Within r2SCAN, AsNO (space group Cc) is found to have a mean electronic relative permittivity of 3.717 and a long-wavelength refractive index (mean over directions) of 1.928.
D022 niobium trialuminide (uniaxially strained by -0.5% along [100]) was studied in HSE06, where its lowest optical phonon at the zone centre (negative if imaginary) equals 178.3 cm⁻¹.
Within r²SCAN+D3(BJ), MgCaO2 (space group R-3m, #166) (ε_biax = -2.4% in the (0001) plane) is found to have an energy relative to the unstrained cell of 13.08 meV/atom and a mean in-plane stress, positive in tension of -8.005 GPa.
Within PBEsol, Pt7Ga (space group Fm-3m) (remark: doubtful) is found to have a density of states within about 0.2 eV of the Fermi level of 1.143 states/eV per atom.
ScPt2Si2 (space group I4/mmm) (on the lattice of ScNi2Si2) was studied in PBEsol, where its density of states within about 0.2 eV of the Fermi level equals 0.385 states/eV per atom.
Ta2NbC3 (space group Amm2) was studied in optB88-vdW, where its density of states within about 0.4 eV of the Fermi level equals 0.751 states/eV per atom.
Within LAK, L12 TiPt3 (space group Pm-3m, #221) (uniaxially strained by +1% along [111]) is found to have a density of states within about 0.2 eV of the Fermi level of 0.344 states/eV per atom, a mean Fermi velocity of 2.764 10⁵ m/s, an energy relative to the unstrained cell of 1.533 meV/atom and a uniaxial stress, positive in tension of 3.120 GPa.
NbNi2In (space group P4/mmm) was studied in SevenNet-0 (machine-learned potential), where its bulk modulus equals 191 GPa.
Within r2SCAN, ordered Cs0.5Rb0.25K0.25F (space group P2/m, #10) is found to have a formation energy of -2.86 eV/atom.
Within r2SCAN, In2Ga5P3As4 (space group R3m, #160) is found to have a hole mass (harmonic mean over directions) of 0.146 m_e.
ordered Rb0.5K0.5LiSe (space group P4mm, #99) was studied in GAM, where its mean electron effective mass equals 0.26 m_e.
Within PET-MAD-S 1.6+D3(BJ) (machine-learned potential), AlBNP (space group P3m1) (at 20 GPa) is found to have a volume of 10.3 Å³/atom.
ZrSi2O6 (space group C2/m) was studied in OFR2 (remark: doubtful), where its mean electron effective mass equals 2.00 m_e.
ordered Sr0.8Ba0.2O (space group I4/mmm, #139) was studied in MACE-MPA-0 (machine-learned potential), where its shear modulus (Hill average) equals 49.68 GPa, its Young's modulus (Hill average) equals 123.3 GPa, its elastic constant C11 equals 145.2 GPa, its elastic constant C12 equals 48.40 GPa, its elastic constant C13 equals 44.18 GPa and its elastic constant C33 equals 150.0 GPa.
Within PET-OMat-S (machine-learned potential), ZrV3P2 (space group I4mm, #107) is found to have a shear modulus (Hill average) of 83.03 GPa, a Young's modulus (Hill average) of 215.2 GPa, an elastic constant C11 of 233.5 GPa, an elastic constant C12 of 173.3 GPa, an elastic constant C13 of 109.7 GPa and an elastic constant C33 of 332.2 GPa.
Bi2O2Se (bismuth oxyselenide) (space group I4/mmm, #139) was studied in PBEsol, where its bulk modulus equals 88 GPa.
Within r2SCAN, V4PdZn (space group P4/mmm, #123) is found to have a density of 7.627 g/cm³, a mean distance to the nearest neighbour of 2.574 Å, a lattice constant a of 2.574 Å, a lattice constant c of 12.35 Å and a mean distance from the Pd site to its 12 nearest neighbours of 2.677 Å.
Rb2NaAlCl6 (space group Fm-3m, #225) was studied in GW (G₀W₀@HSE06), where its calculated smallest direct gap equals 7.599 eV and its median energy of the optical transitions equals 13.64 eV.
Sr2IrRhIn4 (space group Amm2) was studied in r2SCAN, where its lowest optical phonon at the zone centre (negative if imaginary) equals 73.65 cm⁻¹.
Within PBEsol, ordered Rb0.5Li0.5NaSe0.5S0.5 (space group Imm2, #44) is found to have a volume of 26.0 Å³/atom.
Cs2RuO2Cl4 (space group I4/mmm, #139) was studied in MACE-MPA-0 (machine-learned potential) (remark: without LO-TO splitting), where its highest zone-center phonon frequency equals 909 cm-1.
Within r2SCAN, InGa2BP4 (space group Pm) is found to have a density of 4.200 g/cm³, a mean distance to the nearest neighbour of 2.203 Å, a lattice constant a of 6.572 Å, a lattice constant b of 3.760 Å, a lattice constant c of 6.643 Å and a β of the conventional cell of 110.5 °.
Within PBEsol, LaY3Pd4O10 (space group Pm, #6) is found to have a volume of 12.6 Å³/atom.
CdY2Ag (space group P4/mmm, #123) (at the lattice parameters of MgY2Ag) was studied in PBEsol, where its calculated band gap equals 0.00 eV.
layered LiCrO2 (space group R-3m) was studied in PET-OMat-S (machine-learned potential), where its volume equals 9.2 Å³/atom. When it is measured, the volume is 8.76 Å³/atom (diffraction).
Sr3Sc2Cu2O5S2 (space group I4/mmm, #139) was studied in DD-PBE0, where its calculated smallest direct gap equals 3.315 eV. In experiments on it, the band gap is 3.1 eV.
Within HSE06, ScLu2AlO6 (space group C2/m, #12) is found to have a mean distance from the Lu site to its 5 nearest neighbours of 2.244 Å.
Mo2CoP (space group Amm2) (on the lattice of Ta2CoP) was studied in PBEsol, where its density of states within about 0.2 eV of the Fermi level equals 0.394 states/eV per atom, its mean Fermi velocity equals 2.255 10⁵ m/s, its Drude plasma energy (mean over directions) equals 1.974 eV and its resistivity times mean free path, ρλ (mean over directions) equals 41.92 10⁻¹⁶ Ω m².
ScAuO2 (space group R-3m, #166) was studied in OFR2, where its mean electron effective mass equals 0.61 m_e.
Within PBEsol, K4H3F (space group I4/mmm, #139) (1.5 GPa) is found to have a lowest optical phonon at the zone centre (negative if imaginary) of 87.22 cm⁻¹, a mean electronic relative permittivity of 2.660, a long-wavelength refractive index (mean over directions) of 1.631 and a birefringence (extraordinary less ordinary index) of -0.005.
ordered Cs0.5Rb0.5NaSe (space group P4mm, #99) was studied in LDA (remark: doubtful: it includes the strain energy of another functional's geometry), where its formation energy equals -1.13 eV/atom.
Within PET-OMAD-S (machine-learned potential), Ga2Te3 (digallium tritelluride) (space group Cc, #9) is found to have a bulk modulus of 27 GPa.